Calculated properties

Compound  Space group  System  measured  Functional  Remark  Volume [Å³/atom]
MgVO3  Cmcm  -  MgVO3 (Cmmm): volume = 13.88 Å³/atom (diffraction)  HISS  -  13.7
TiTaMoRh  F4̄3m  -  -  PET-OMAD-S (machine-learned potential)  -  15.4
BaP  C2/m  -  -  PET-OMAD-S (machine-learned potential)  -  29.7
PdPtH₆  R3̄  -  -  PET-MAD-S 1.6 (machine-learned potential)  -  8.4
Sr₃Fe₂O₅  Immm  -  -  PBEsol  doubtful  13.4
CuAl₃  Pm3̄n  -  -  r2SCAN  -  14.9
TiNb₂  I4/mmm  -  -  r2SCAN  -  17.7
ScCu₄Al  F4̄3m  -  -  HSE06  -  14.0
Au2InCuSb2  R3m  -  -  PBEsol  -  22.4
PdIn₂  Fm3̄m  -  -  MACE-MPA-0 (machine-learned potential)  -  22.6
La2O2Se  I4/mmm  -1% biaxial strain in the (001) plane  unstrained La2O2Se (P-3m1): volume = 20.44 Å³/atom (diffraction)  r2SCAN  -  20.3
CrIr₅  Cmmm  -  -  r2SCAN  -  13.9
Ti₃AlB₄  Pmmm  -  -  r2SCAN  -  10.3
Sc₂GeTe  P6₃/mmc  uniaxial strain ε = +2.4% along [112̄0]  -  PBEsol  -  22.7
NaLuPoTe  R3m  m/n superlattice, m = 1, n = 1  -  r2SCAN+D3(BJ)-ATM+SOC  -  31.1
CsLiMgO2  C2/m  -  -  PBEsol  -  15.0
AgCuIn₂S₂Te₂  C2  -  -  LDA  -  25.7
CdZnGeS₄  I4̄  -  -  PET-OMat-S+D3(BJ) (machine-learned potential)  -  21.8
Mg3NP  Pm-3m  -  -  LDA  -  13.9
BaCaIr₂Ge₆  Amm2  6 GPa  -  SG4  -  18.9
ordered AlSb₀.₅As₀.₅  P4̄m2  -  -  PBEsol  -  25.9
GeMo₃C₃Sn  Amm2  -  -  r2SCAN  -  15.8
TiNb2Mo3  Cmmm  -  -  HSEsol  -  15.9
TaRhSn  F4̄3m  -  -  PBEsol  -  19.1
ordered HfTe₀.₇₅Se₀.₂₅  C2  -  -  HSE06  -  22.3
Sr₆In₂GaSi₃  C2  -  -  MACE-MPA-0 (machine-learned potential)  -  31.2
YTiP₂  R3̄m  -  -  r2SCAN+SOC  -  18.8
VOBr  Pmmn  -  volume = 17.92 Å³/atom (diffraction)  rVV10  -  18.1
Ca₂AuSb  P4/mmm  -  -  LDA  -  24.2
TaMoAu  Cmmm  -  -  r2SCAN  -  16.8
GaBiS₂  P2/c  -  -  BEEF-vdW  -  23.5
MgCdHf₂O₆  Amm2  -  -  MACE-MPA-0 (machine-learned potential)  -  12.0